Calculated properties

monoclinic Cu2ZnSiTe2S2 [C2] by r2SCANh -> average volume per atom 21.9 Å³ per atom
monoclinic InGa2Se3S [Cc] by r2SCAN+rVV10 -> average volume per atom 26.0 Å³ per atom
orthorhombic Cu2CdPtO4 [Cmmm] by r2SCAN+U -> average volume per atom 12.6 Å³ per atom
rhombohedral Cu2MgCr4S8 [R-3m] by r2SCAN meta-GGA -> average volume per atom 16.8 Å³ per atom
MgPt3O6 [R3] by HSE06 hybrid DFT -> average volume per atom 11.4 Å³ per atom
FePd2Be15 [P3m1] by DFT (PBEsol) -> average volume per atom 8.5 Å³ per atom
tetragonal RuGaAl [P4/mmm] by r2SCAN meta-GGA -> average volume per atom 13.8 Å³ per atom
triclinic Na6Cu3Ti2GeO12 [P-1] by r2SCAN+U -> average volume per atom 10.5 Å³ per atom
tetragonal TiMnCo4Zn2 [P4/mmm] by DFT (PBEsol) -> average volume per atom 11.3 Å³ per atom
SrPb(BO3)2 [R-3] by r2SCAN meta-GGA -> average volume per atom 12.7 Å³ per atom
α-beryllium monoxide by r2SCAN meta-GGA -> average volume per atom 6.9 Å³ per atom; vs measured: volume = 6.90 Å³/atom (diffraction)
orthorhombic GeO(SeO3) [Pnma] by r2SCAN+D4 -> average volume per atom 12.2 Å³ per atom